Q: What does LDA give for CdHg$_{2}$ [P6/mmm, hexagonal]?
A: The density of states within about 0.2 eV of the Fermi level is 0.319 states/eV per atom.

Q: What does PBE give for a sheet of NbMoSe4?
A: The density of states within about 0.2 eV of the Fermi level is 0.636 states/eV per atom.

Task: estimate the LDA result for MoVSe4 [P-6m2].
Answer: largest spin moment on one atom 0.503 μB

Task: estimate the PET-OMat-S (machine-learned potential) result for B$_{4}$CoFe$_{7}$ [Cmm2, orthorhombic].
Answer: lowest optical phonon at the zone centre (negative if imaginary) 112.7 cm⁻¹

Task: estimate the PBEsol result for AgIn [R-3m] (+3% biaxial strain in the (0001) plane, other dimensions held).
Answer: density of states within about 0.2 eV of the Fermi level 0.365 states/eV per atom, mean Fermi velocity 11.72 10⁵ m/s and mean in-plane stress, positive in tension 3.783 GPa

Q: What does PBE give for Nd$_{2}$O$_{2}$Se [P-3m1, trigonal] ((0001) biaxial strain, ε$_{∥}$ = +2%, ε$_{⊥}$ = 0)?
A: The largest spin moment on one atom is 2.830 μB and the mean in-plane stress, positive in tension is 3.889 GPa.

Task: estimate the HSE06@PBE result for quartz (O$_{2}$Si) [P3$_{2}$21, trigonal] ([0001] axis strained uniaxially by +1.5%).
Answer: theoretical smallest direct gap 7.930 eV
Experimentally, unstrained O2Si (P42/mnm) has an optical gap of 8.75 eV (single crystal, 290 K, optical absorption threshold).

Q: What does HSE06 give for Ba$_{2}$O$_{6}$TiZr [Pmm2, orthorhombic]?
A: The theoretical band gap is 3.9 eV.
Measurements on Ba2O6TiZr (alloy, Pm-3m) find a band gap of 3.3 eV (diffuse reflectance).

Q: What does LAK give for CaIn$_{2}$Se$_{4}$ [I-42m, tetragonal]?
A: The electron effective mass is 0.21 m_e.

Q: What does r²SCAN give for Mo$_{3}$W [Cmmm, orthorhombic] ([010] axis strained uniaxially by -1.5%)?
A: The volume is 16 Å³/atom.

Task: estimate the LDA result for orthorhombic GeS [Pnma] (+3.6% biaxial strain in the (100) plane).
Answer: lowest optical phonon at the zone centre (negative if imaginary) 54.26 cm⁻¹

Task: estimate the r²SCAN result for Nb4RuAlC2 [P-3m1] (+4.5% shear strain between [0001] and [11-20]).
Answer: mean distance to the nearest neighbour 2.311 Å, shortest distance from C to its first shell of neighbours 2.166 Å and longest distance from C to its first shell of neighbours 2.197 Å

Q: What does HSE06@PBE give for GeO$_{4}$Si [P2$_{1}$/c, monoclinic] (under uniaxial strain of +2.25% in the [001] direction, other dimensions fixed)?
A: The theoretical band gap is 4.8 eV.

Task: estimate the PBE result for O$_{6}$SnSr$_{2}$Ti [P4/mmm, tetragonal] (P4/mmm chemical order, 67% hetero-pairs) (remark: doubtful: it includes the strain energy of another functional's geometry).
Answer: energy relative to the Fm-3m order 7.594 meV/atom

Task: estimate the PBE result for LaScCu2O4 [C2/m] (on the lattice of LaYCu2O4).
Answer: mean distance to the nearest neighbour 1.966 Å and mean distance from the Sc site to its 6 nearest neighbours 2.252 Å

Q: What does PBEsol give for Pd$_{2}$Si [P6$_{3}$/mmc, hexagonal] (P = 16 GPa)?
A: The density of states within about 0.2 eV of the Fermi level is 0.400 states/eV per atom.